First-principles data

WC predicts that Ca₂BaBr₆ (112̄0) (P3̄1m, #162) (7.4 Å film) (remark: doubtful: it includes the strain energy of another functional's geometry) has a surface energy per unit area of 0.21 J/m^2.

Experiment gives Nb3Al (Pm-3n) a band gap of 0 eV (a metal, no gap). HISS predicts that Cr3Si-type triniobium aluminide has a calculated energy band gap of 0.00 eV.

DD-PBE0 gives the neutral In_{Ga} defect (site 1 of 2) in AlGaInSb₃ (Pm, #6) (48-atom cell) a calculated largest spacing between adjacent energy levels near the Fermi level of 0.529 eV and a calculated E_LUMO − E_HOMO of 0.529 eV.

HSE06+D3(BJ) predicts that the Mg_{Ga} defect (site 1 of 2) in epsilon-gallium monoselenide (1 in 16) (remark: doubtful: it includes the strain energy of another functional's geometry) has a substitution energy E_sub of 0.41 eV.

TM gives the neutral V_{Sr} defect in ZnSrSb₂ (I4/mmm, #139) (40-atom cell, from the pure elements) (remark: doubtful: it includes the strain energy of another functional's geometry) a defect formation energy of 3.38 eV.

DFT-HSE06 gives Ag substituting for Ti in Ti2Mo3Si3 (C2/c) (1 in 8) (remark: doubtful: it includes the strain energy of another functional's geometry) a substitution energy E_sub of 2.99 eV.

DFT-HSE06 gives a film, in (100) orientation, of Sn₄CaSe₆ (about 9 Å thick (on the ordered crystal's own axes), with S for the outermost Se) a calculated energy band gap of 0.00 eV.

DFT-r2SCAN predicts that GaTi₂Ge₃ (110) (Amm2, #38) (7.7 Å film) has a surface energy per unit area of 1.34 J/m^2.